Computed values

CrSn2O12P2 (Pbcn, no. 60); HSE06; calculated least direct gap: 3.56 eV; calculated band gap with spin-orbit coupling: 3.56 eV
In2Tl2K2RbI7 (R-3m, no. 166); HSE06; calculated least direct gap: 2.98 eV; calculated band gap with spin-orbit coupling: 2.76 eV; density: 4.38 g/cm³; energy above competing phases: 10 meV/atom
cubic BAs (F-43m); HSE06; calculated least direct gap: 4.11 eV; calculated band gap with spin-orbit coupling: 1.76 eV [measured: smallest direct gap 4.12 eV (zinc blende, 300 K, spectroscopic ellipsometry), band gap 1.8 eV (approximate value)]
Ga2SrSeS3 (Fddd, no. 70); HSE06; calculated least direct gap: 3.65 eV; calculated band gap with spin-orbit coupling: 3.59 eV
AlSbO4 (I4_1md, no. 109); HSE06; calculated least direct gap: 3.52 eV
Y3InO5S (R3m); HSE06; calculated least direct gap: 2.63 eV; calculated band gap with spin-orbit coupling: 2.59 eV; density: 5.37 g/cm³; energy above competing phases: 59 meV/atom
Li3Ag2Al3Se6Br2 (I-43m); HSE06; calculated least direct gap: 3.29 eV
CaAl2SiO8H4 (I4_1/a, no. 88); r2SCAN; calculated least direct gap: 5.61 eV
TaSrBaRb3O6 (C2, no. 5); HSE06; calculated least direct gap: 4.42 eV; calculated band gap with spin-orbit coupling: 4.41 eV
W2KO4F5 (P2/c, no. 13); HSE06+D3; calculated least direct gap: 5.34 eV; calculated band gap with spin-orbit coupling: 4.40 eV; density: 5.48 g/cm³; energy above competing phases: 18 meV/atom
InSe2 (C2/m, no. 12); HSE06; calculated least direct gap: 1.19 eV
SrCaO2 (P4/mmm); HSE06; calculated least direct gap: 4.94 eV
W3V2CrO17 (P1, no. 1); r2SCAN+rVV10; calculated least direct gap: 1.78 eV
In9CsAs8Te2 (I-4m2, no. 119); HSE06; calculated least direct gap: 0.48 eV; calculated band gap with spin-orbit coupling: 0.40 eV
LiLaTiO4 (P4/nmm); HSE06; calculated least direct gap: 4.14 eV; calculated band gap with spin-orbit coupling: 4.02 eV
W4Sb3As3Se8 (P3), no spin; HSE06+D3; calculated least direct gap: 1.18 eV; density: 7.80 g/cm³
K6Rb6Cs2Si4Te3F24 (R-3m, no. 166); HSE06; calculated least direct gap: 3.09 eV; calculated band gap with spin-orbit coupling: 2.86 eV
Cs2HfO2(O2) (C2/c); r2SCAN; calculated least direct gap: 4.10 eV
ordered Na0.4Li1.6O (P4/nmm, no. 129); r2SCAN; calculated least direct gap: 4.61 eV
LiBa4BiTe3 (Pnma); HSE06; calculated least direct gap: 1.64 eV; calculated band gap with spin-orbit coupling: 1.18 eV
SnHg4Se6 (C222, no. 21); HSE06; calculated least direct gap: 0.70 eV; calculated band gap with spin-orbit coupling: 0.58 eV
AlHgCuSe3 (C222_1, no. 20); HSE06; calculated least direct gap: 1.23 eV
Ba4As2Se (I-42d, no. 122); HSE06; calculated least direct gap: 1.84 eV; calculated band gap with spin-orbit coupling: 1.75 eV
SrB2O4 (P21/c); HSE06; calculated least direct gap: 8.03 eV; density: 4.07 g/cm³; energy above competing phases: -15 meV/atom
Lu2HfO5 (Pnma); HSE06; calculated least direct gap: 4.96 eV
MoSnGdI7O24 (P1, no. 1); HSE06; calculated least direct gap: 3.79 eV
Cu2ZnSiTe4 (Pmn21); HSE06; calculated least direct gap: 1.26 eV; calculated band gap with spin-orbit coupling: 1.07 eV; density: 5.63 g/cm³; energy above competing phases: -8 meV/atom [measured: Cu2ZnSiTe4 (tetragonal): density 5.795 g/cm³ (from X-ray cell); Cu2ZnSiTe4 (tetragonal, I-42m): band gap 1.47 eV]
SrKSb (F-43m, no. 216); HSE06; calculated least direct gap: 2.16 eV; calculated band gap with spin-orbit coupling: 1.84 eV
TlGeCl3 (Pna2_1, no. 33); HSE06; calculated least direct gap: 3.52 eV
ordered Mg0.5Zn0.5O (Pbam, no. 55); HSE06; calculated least direct gap: 3.74 eV [measured: Mg0.5Zn0.5O (alloy, P63mc): band gap 4.5 eV (film)]
NaAgNi2V2O8 (P21/m); HSE06; calculated least direct gap: 3.52 eV; calculated band gap with spin-orbit coupling: 3.49 eV
Ca4Cd5O9HF (P-3m1, no. 164); HSE06+D3; calculated least direct gap: 2.58 eV; density: 5.89 g/cm³